DFT results

## GaAlPBi [Ima2, orthorhombic]
PET-OMat-S (machine-learned potential) results
speed of sound (shear waves, polycrystal): 2.319 km s⁻¹
Debye temperature from elastic wave velocities: 257.0 K

## Al2PAs [Pmn2_1, orthorhombic]
r2SCAN meta-GGA results
speed of sound (shear waves, polycrystal): 3.983 km s⁻¹
Debye temperature from elastic wave velocities: 472.8 K

## GaAl2Sb3 [I-4m2, tetragonal]
DFT (PBE) results
speed of sound (shear waves, polycrystal): 2.578 km s⁻¹
Debye temperature from elastic wave velocities: 272.4 K

## CrMoN2 [Pmm2, orthorhombic]
DFT (PBEsol) results
speed of sound (shear waves, polycrystal): 4.944 km s⁻¹
Debye temperature from elastic wave velocities: 790.1 K

## wurtzite GaAs [P63mc]
PET-MAD-S 1.6 (machine-learned potential) results
speed of sound (shear waves, polycrystal): 2.768 km s⁻¹
Debye temperature from elastic wave velocities: 322.1 K
measured: GaAs (F-43m): transverse speed of sound = 3.35 km/s (300 K), Debye temperature = 344 K (0 K)

## TiVC2 [Imma, orthorhombic]
GFN1-xTB (tight binding) results
speed of sound (shear waves, polycrystal): 4.719 km s⁻¹
Debye temperature from elastic wave velocities: 751.2 K

## Hf3TiAl2C2 [P-6m2, hexagonal]
PET-MAD-S 1.6 (machine-learned potential) results
speed of sound (shear waves, polycrystal): 3.604 km s⁻¹
Debye temperature from elastic wave velocities: 470.9 K

## Sr3Si2P4 [C2/c, monoclinic]
DFT (PBEsol) results
speed of sound (shear waves, polycrystal): 3.176 km s⁻¹
Debye temperature from elastic wave velocities: 361.4 K

## GaAlN2 [Pmn2_1, orthorhombic]
DFT (PBE) results
speed of sound (shear waves, polycrystal): 4.892 km s⁻¹
Debye temperature from elastic wave velocities: 722.5 K

## InGa4N5 [I-4, tetragonal]
DFT (PBEsol) results
speed of sound (shear waves, polycrystal): 3.808 km s⁻¹
Debye temperature from elastic wave velocities: 550.1 K

## TiNbVN3 [C2/m, monoclinic]
MACE-MPA-0 (machine-learned potential) results
speed of sound (shear waves, polycrystal): 4.134 km s⁻¹
Debye temperature from elastic wave velocities: 645.3 K

## Al3As2Sb [P3m1, trigonal]
DFT (PBEsol) results
speed of sound (shear waves, polycrystal): 2.985 km s⁻¹
Debye temperature from elastic wave velocities: 338.4 K

## LaY3Al8 [I-42d, tetragonal]
PET-OMat-S (machine-learned potential) results
speed of sound (shear waves, polycrystal): 3.666 km s⁻¹
Debye temperature from elastic wave velocities: 436.9 K

## Cd3HgSTe3 [Imm2]
Stillinger-Weber (force field) results
speed of sound (shear waves, polycrystal): 1.840 km s⁻¹
Debye temperature from elastic wave velocities: 193.8 K

## Al5PAs4 [R3m, rhombohedral]
DFT (PBEsol) results
speed of sound (shear waves, polycrystal): 3.431 km s⁻¹
Debye temperature from elastic wave velocities: 403.2 K

## Hg3SeTe2 [P3m1, trigonal]
DFT (PBE) results
remark: doubtful: the k-mesh, or the interpolation on it, may be too coarse
speed of sound (shear waves, polycrystal): 1.248 km s⁻¹
Debye temperature from elastic wave velocities: 128.0 K

## TiNb [Pm-3m, cubic]
DFT (PBE) results
speed of sound (shear waves, polycrystal): 1.115 km s⁻¹
Debye temperature from elastic wave velocities: 146.2 K
measured: Ti0.5Nb0.5 (alloy, Im-3m): Debye temperature = 236 K (calorimetric, read from smoothed curve through measured data, low-temperature specific heat)

## m-hafnium oxide
DFT (PBE) results
speed of sound (shear waves, polycrystal): 3.105 km s⁻¹
Debye temperature from elastic wave velocities: 452.9 K
measured: Debye temperature = 484 K (polycrystal, from elastic constants, from sonic-resonance elastic moduli)

## Cu2InAlO4 [P2/m, monoclinic]
DFT (PBEsol) results
speed of sound (shear waves, polycrystal): 3.051 km s⁻¹
Debye temperature from elastic wave velocities: 448.7 K

## MgNiF4 [Cmmm, orthorhombic]
PBE+U results
speed of sound (shear waves, polycrystal): 3.244 km s⁻¹
Debye temperature from elastic wave velocities: 476.5 K

## Al2AsSb [R3m]
optB88-vdW results
speed of sound (shear waves, polycrystal): 2.995 km s⁻¹
Debye temperature from elastic wave velocities: 330.2 K

## Y2ScInN4 [Cmme, orthorhombic]
PET-OMat-S+D3(BJ) (machine-learned potential) results
speed of sound (shear waves, polycrystal): 4.223 km s⁻¹
Debye temperature from elastic wave velocities: 588.5 K

## HfGeO4 [Cmmm]
DFT-LDA results
speed of sound (shear waves, polycrystal): 3.852 km s⁻¹
Debye temperature from elastic wave velocities: 580.6 K

## 2H-SiGe
PET-MAD-S 1.6 (machine-learned potential) results
speed of sound (shear waves, polycrystal): 3.542 km s⁻¹
Debye temperature from elastic wave velocities: 421.4 K